Computed values

Formula  Symmetry  Case  Theory  Result  measured
Ni₂In₃  #164  -  DFT-PBE  a 4.432 Å; c lattice constant 5.371 Å; density 8.395 g/cm³; ⟨d_NN⟩ 2.661 Å  a = 4.39, c = 5.3 Å (δ', D5_13)
Ni2ZnGa  Pmm2  +0.75% uniaxial strain along [001]  DFT-PBE  a 2.880 Å; lattice constant b 5.834 Å; c lattice constant 8.766 Å; density 8.539 g/cm³; ⟨d_NN⟩ 2.498 Å; minimum first-shell distance around Ga 2.478 Å  -
InAlP2  P-4m2  -0.5% biaxial strain in the (001) plane  DFT-PBEsol  a 3.990 Å; c lattice constant 5.693 Å; density 3.733 g/cm³; ⟨d_NN⟩ 2.417 Å; minimum first-shell distance around Al 2.381 Å; distance from Al to its farthest first-shell neighbor 2.381 Å  -
WMoSTe3  Imm2  -  rev-vdW-DF2  a 3.452 Å; lattice constant b 27.70 Å; c lattice constant 5.975 Å; density 8.076 g/cm³; ⟨d_NN⟩ 2.630 Å; minimum first-shell distance around W 2.726 Å  -
Mg2CdZn2Te5  Imm2  -0.75% biaxial strain in the (010) plane  DFT-r2SCAN  a 4.435 Å; lattice constant b 4.500 Å; c lattice constant 31.68 Å; density 4.883 g/cm³; ⟨d_NN⟩ 2.723 Å; minimum first-shell distance around Te 2.659 Å  -
Y3In2Al3N8  Cm  -0.8% biaxial strain in the (001) plane  DFT-PBEsol  a 20.87 Å; lattice constant b 3.178 Å; c lattice constant 5.633 Å; density 6.160 g/cm³; ⟨d_NN⟩ 2.166 Å; minimum first-shell distance around N 2.070 Å  -
BaTiV2O8  I-4m2  at 1.5 GPa  DFT (LDA)  a 7.163 Å; c lattice constant 6.025 Å; density 4.458 g/cm³; ⟨d_NN⟩ 1.809 Å; minimum first-shell distance around Ti 2.109 Å; distance from Ti to its farthest first-shell neighbor 2.188 Å  -
MgGeO₃  #12  biaxially strained by -3% in the (001) plane  DFT-PBEsol  a 10.71 Å; lattice constant b 2.860 Å; c lattice constant 6.575 Å; density 4.913 g/cm³; ⟨d_NN⟩ 1.851 Å; minimum first-shell distance around Ge 1.724 Å  unstrained MgGeO3 (ilmenite, R-3): density = 4.97 g/cm³
TiV2NbO8  Immm  -  DFT-PBEsol  a 5.864 Å; lattice constant b 6.514 Å; c lattice constant 6.540 Å; density 4.928 g/cm³; ⟨d_NN⟩ 1.945 Å; minimum first-shell distance around Ti 1.955 Å  -
HfZr₂TiO₈  #3  -  DFT-PBEsol  a 5.561 Å; lattice constant b 5.570 Å; c lattice constant 5.875 Å; density 5.551 g/cm³; ⟨d_NN⟩ 2.002 Å; ∠(a, c) of the conventional cell 118.1 °  -
BiSb₃Te₆  #8  biaxially strained by +1% in the (100) plane  PBE+D3(BJ)  a 15.10 Å; lattice constant b 4.301 Å; c lattice constant 9.767 Å; density 7.043 g/cm³; ⟨d_NN⟩ 2.914 Å; minimum first-shell distance around Sb 2.873 Å  -
LiCrCO₄  #62  -  PBE+U  a 9.383 Å; lattice constant b 3.103 Å; c lattice constant 9.340 Å  -
SiGe  #187  -  DFT-r2SCAN  a 3.907 Å; c lattice constant 6.455 Å; density 3.920 g/cm³; ⟨d_NN⟩ 2.382 Å; minimum first-shell distance around Ge 2.397 Å; distance from Ge to its farthest first-shell neighbor 2.466 Å  -
Sn₂SSe₃  #164  biaxially strained by +0.5% in the (0001) plane  r²SCAN+D3(BJ)  a 3.804 Å; c lattice constant 24.50 Å; density 5.480 g/cm³; ⟨d_NN⟩ 2.675 Å; minimum first-shell distance around S 2.615 Å; distance from S to its farthest first-shell neighbor 2.615 Å  -
Sc₅InN₆  #10  -  DFT-PBEsol  a 5.508 Å; lattice constant b 3.186 Å; c lattice constant 7.778 Å; density 5.154 g/cm³; ⟨d_NN⟩ 2.223 Å; ∠(a, c) of the conventional cell 90.31 °  -
WZrS4  -  sheet, +1% uniaxial strain in its plane, at right angles to a shortest lattice vector  DFT-PBE  a 3.328 Å; lattice constant b 5.983 Å; ⟨d_NN⟩ 2.461 Å; thickness between the outermost atoms 3.194 Å; minimum first-shell distance around S 2.441 Å; distance from S to its farthest first-shell neighbor 2.637 Å  -
Ga₂AlP₃  #21  biaxially strained by +1.5% in the (010) plane  DFT-PBE  a 5.590 Å; lattice constant b 16.30 Å; c lattice constant 5.584 Å; density 3.386 g/cm³; ⟨d_NN⟩ 2.394 Å; minimum first-shell distance around Al 2.392 Å  -
15R-ZnS  R3m  -0.5% uniaxial strain along [1-100]  DFT-PBE  a 3.836 Å; c lattice constant 47.26 Å; density 4.016 g/cm³; ⟨d_NN⟩ 2.354 Å; minimum first-shell distance around S 2.353 Å; distance from S to its farthest first-shell neighbor 2.362 Å  unstrained ZnS (15R, R3m): a = 3.822, c = 46.79 Å (hexagonal axes); unstrained ZnS (α, wurtzite, P63mc): density = 4.08 g/cm³
Ag₂V₉O₁₉  #12  -  PBE+U  a 12.32 Å; lattice constant b 3.836 Å; c lattice constant 15.68 Å; ∠(a, c) of the conventional cell 103.9 °  -
MgCoO₂  #8  biaxially strained by -0.5% in the (100) plane  DFT-PBE  a 5.686 Å; lattice constant b 3.258 Å; c lattice constant 5.129 Å; density 4.028 g/cm³; ⟨d_NN⟩ 1.955 Å; minimum first-shell distance around Co 1.951 Å  -
B₄NPAs₂  #25  -  PBE+D3(BJ)  a 3.127 Å; lattice constant b 6.853 Å; c lattice constant 5.460 Å; density 3.378 g/cm³; ⟨d_NN⟩ 1.726 Å  -
ZrS₂  #14  ε_[001] = -0.75%, uniaxial  DFT-PBEsol  a 6.040 Å; lattice constant b 6.366 Å; c lattice constant 6.252 Å; density 4.348 g/cm³; ⟨d_NN⟩ 2.524 Å; minimum first-shell distance around Zr 2.484 Å  unstrained ZrS2 (hexagonal, P-3m1): density = 3.87 g/cm³
γ-Ni₂SiO₄  -  spin-unpolarized  DFT-PBE  a 8.115 Å; density 5.207 g/cm³; ⟨d_NN⟩ 1.795 Å  Ni2SiO4 (Fd-3m): a = 8.044 Å (single crystal, 296 K, single-crystal X-ray diffraction at 23 C); Ni2SiO4 (spinel, Fd-3m): density = 5.35 g/cm³
NbWTe₄  -  nanosheet, in-plane uniaxial ε = +0.75%, ⊥ shortest lattice translation  DFT-PBEsol  a 3.518 Å; lattice constant b 6.158 Å; ⟨d_NN⟩ 2.727 Å; thickness between the outermost atoms 3.825 Å; minimum first-shell distance around W 2.710 Å; distance from W to its farthest first-shell neighbor 2.732 Å  -
TbFeAl₂B₃  #186  -  DFT-PBE  a 3.641 Å; c lattice constant 17.20 Å  -
MoCl₆  #229  -  r²SCAN+rVV10  a 7.780 Å; density 2.177 g/cm³; ⟨d_NN⟩ 2.290 Å  -
Hf2TaS5Se  P3m1  +2% uniaxial strain along [1-100]  PBE+D3(BJ)  a 3.576 Å; c lattice constant 17.40 Å; density 6.778 g/cm³; ⟨d_NN⟩ 2.527 Å; minimum first-shell distance around Ta 2.494 Å; distance from Ta to its farthest first-shell neighbor 2.633 Å  -
HfTe₂  #194  -  rev-vdW-DF2  a 3.889 Å; c lattice constant 13.85 Å; density 7.939 g/cm³; ⟨d_NN⟩ 2.902 Å  -
Ba₂ZrTiO₆  #123  -  DFT-PBE  a 4.153 Å; c lattice constant 8.235 Å; density 5.960 g/cm³; ⟨d_NN⟩ 2.200 Å; minimum first-shell distance around O 1.962 Å; distance from O to its farthest first-shell neighbor 2.155 Å  -
HfCr₆Ga₆  #71  -  DFT-PBE  a 5.019 Å; lattice constant b 8.600 Å; c lattice constant 8.617 Å  -
Li₄Au₂GaPb  #160  biaxially strained by -2% in the (10-10) plane  DFT-PBE  a 4.600 Å; c lattice constant 22.39 Å; density 8.672 g/cm³; ⟨d_NN⟩ 2.664 Å; minimum first-shell distance around Ga 2.598 Å; distance from Ga to its farthest first-shell neighbor 2.794 Å  -
Fe₃PtNi₄  #166  biaxially strained by +1.5% in the (0001) plane  DFT-PBEsol  a 5.120 Å; c lattice constant 12.32 Å; density 10.64 g/cm³; ⟨d_NN⟩ 2.530 Å; minimum first-shell distance around Fe 2.530 Å; distance from Fe to its farthest first-shell neighbor 2.560 Å  -